Calculated properties

With r²SCAN, we obtain for Co₂₃Ni₃ (space group P4̄3m, cubic) a largest local moment of 2.03 μ_B, a Js of 1.84 T, a magnitude of the spin polarisation P at the Fermi energy of 63 % and a ferromagnetic stabilization energy relative to the lowest competing magnetic order of 60 meV per magnetic atom.
Calculations on MgGaIrO5 (space group P-1) with r²SCAN yield a mass per unit volume of 7.15 g/cm^3 and an E_coh of 4.89 eV atom⁻¹.
With r²SCAN, we obtain for MnFeN2 (space group I-42d) a signed distance to the hull of all other phases (positive above) of 43 meV/atom and a density of states at the Fermi energy of 0.34 per eV per atom.
Calculations on ZrV2S5 (space group P-1) with r2SCAN+rVV10 yield a mass per unit volume of 3.76 g/cm^3, a signed distance to the hull of all other phases (positive above) of 65 meV/atom and an E_coh of 5.30 eV atom⁻¹.
With r2SCAN+rVV10, we obtain for Ga₃P₄ (space group Cm, monoclinic) a V/N of 20.1 Å³/atom.
Calculations on CuCdO₂ (space group P2₁/c, monoclinic) with r2SCAN+U yield a mass per unit volume of 7.51 g/cm^3 and a signed distance to the hull of all other phases (positive above) of 47 meV/atom.
With r²SCAN, we obtain for Mg₂Al₂O₅ (space group R3̄m, rhombohedral) an E_f of -3.05 eV atom⁻¹.
Calculations on tungsten mononitride (space group P6₃mc, hexagonal) with r²SCAN yield a V/N of 10.1 Å³/atom. When WN (P-6m2) is measured, the volume is 10.23 Å³/atom (diffraction).